Simulation summary

Mn₂Pd₃Fe₃ (Pmmm) ((001)-plane biaxial strain: +1.6%) was studied in PET-OMat-S (machine-learned potential) (remark: not the ground state), where its cell volume per atom equals 14.2 Å3/atom.
Within MACE-MPA-0 (machine-learned potential), La3Pd2O7 (I4/mmm) is found to have a cell volume per atom of 14.1 Å3/atom.
Ga₆NP₄As (P3m1) (at 7.5 gigapascals) was studied in PET-MAD-S 1.6 (machine-learned potential), where its cell volume per atom equals 17.7 Å3/atom.
Within DFT (PBEsol), CoZnCsH₆ (P312) is found to have a cell volume per atom of 11.8 Å3/atom.
In experiments on CO2 (Pa-3) at ambient pressure, the volume is 14.82 Å³/atom (150 K, diffraction). CO₂ (P4₂/mnm) (at 1.5 gigapascals) was studied in DFT (LDA), where its cell volume per atom equals 10.9 Å3/atom.
Within SevenNet-l3i5 (machine-learned potential), RhScGe (P6̄2m) is found to have a cell volume per atom of 16.7 Å3/atom.
When Se (P21/c) is measured, the volume is 30.28 Å³/atom (diffraction). Within PET-MAD-S 1.6+D3(BJ) (machine-learned potential), Se (R3̄m) is found to have a cell volume per atom of 26.3 Å3/atom.
GaIn₂P₂As (Cm) was studied in optB88-vdW, where its cell volume per atom equals 25.7 Å3/atom.
GaPd₃ (Pm3̄m) was studied in WC, where its cell volume per atom equals 14.5 Å3/atom.
Mg3Sn4GeO8 (Pm) (at 1.5 GPa) was studied in rev-vdW-DF2, where its cell volume per atom equals 15.6 Å3/atom.
As measured, TiCl3 (R-3) has a volume of 24.04 Å³/atom (diffraction). α-TiCl₃ was studied in DFT (LDA), where its cell volume per atom equals 20.5 Å3/atom.
CoMo₂ (I4/mcm) was studied in hybrid DFT (HSE06), where its cell volume per atom equals 13.6 Å3/atom.
Within DFT (PBEsol), BiGa₂Ir₄Nb₄Sb (I4̄) is found to have a cell volume per atom of 18.9 Å3/atom.
GaPtLaN (P4/nmm) (under uniaxial strain of +1.2% in the [100] direction) was studied in DFT (r2SCAN), where its cell volume per atom equals 17.7 Å3/atom.
C₃₄H₂₄Se₂ (C2/c) was studied in r²SCAN+D4, where its cell volume per atom equals 9.9 Å3/atom.
TaHfBa₂O₆ (P4/mmm) was studied in DFT (PBEsol), where its cell volume per atom equals 13.9 Å3/atom.
CuFeHf₂ (P4/mmm) was studied in DFT (r2SCAN), where its cell volume per atom equals 16.0 Å3/atom.
NbAlCo2 (Amm2) was studied in DFT (PBEsol), where its cell volume per atom equals 12.7 Å3/atom.
Within r²SCAN+D3(BJ), PNO2F6 (C2/m) (at 0.5 GPa) is found to have a cell volume per atom of 11.1 Å3/atom.
MgLuAg2 (P4/mmm) was studied in SG4, where its cell volume per atom equals 19.9 Å3/atom.
Within DFT (r2SCAN), Cu2Ni3Sn2 (C2/m) (-0.75% biaxial strain in the (001) plane) is found to have a cell volume per atom of 15.6 Å3/atom.
Within DFT (PBEsol), Sr3BiO6 (R-3) is found to have a cell volume per atom of 16.4 Å3/atom.
Within EAM (force field), WCo (Pm3̄m) (remark: not the ground state) is found to have a cell volume per atom of 13.8 Å3/atom.
Experimentally, PdSi (Pnma) has a volume of 14.65 Å³/atom (diffraction). PdSi (C2/m) was studied in DFT (r2SCAN), where its cell volume per atom equals 15.2 Å3/atom.
Within r²SCAN+rVV10, Sc₃Y₃AsS₅ (Cm) is found to have a cell volume per atom of 19.8 Å3/atom.
Within SG4, Ta₂Si (I4/mcm) is found to have a cell volume per atom of 15.9 Å3/atom.
Within DFT (r2SCAN), Ni₃Co₃FeMn (C2/m) (remark: doubtful) is found to have a cell volume per atom of 11.2 Å3/atom.
Within MACE-MPA-0 (machine-learned potential), Co₂Ru₃Si₅ (R3̄m) is found to have a cell volume per atom of 11.9 Å3/atom.
Within PET-OMAD-S (machine-learned potential), Ag₈ZrHf (C2/m) (under uniaxial strain of +2.4% in the [100] direction) is found to have a cell volume per atom of 17.6 Å3/atom.
C₄Cl₃CoO₄Si (R3) (under uniaxial strain of +0.75% in the [112̄0] direction) was studied in HSE06+D3, where its cell volume per atom equals 20.0 Å3/atom.
Within DFT (LDA), BiInRb₂I₆ (Fm3̄m) is found to have a cell volume per atom of 44.8 Å3/atom.
Within SevenNet-0 (machine-learned potential), Cu₄AgRh₃ (Cm) is found to have a cell volume per atom of 13.7 Å3/atom.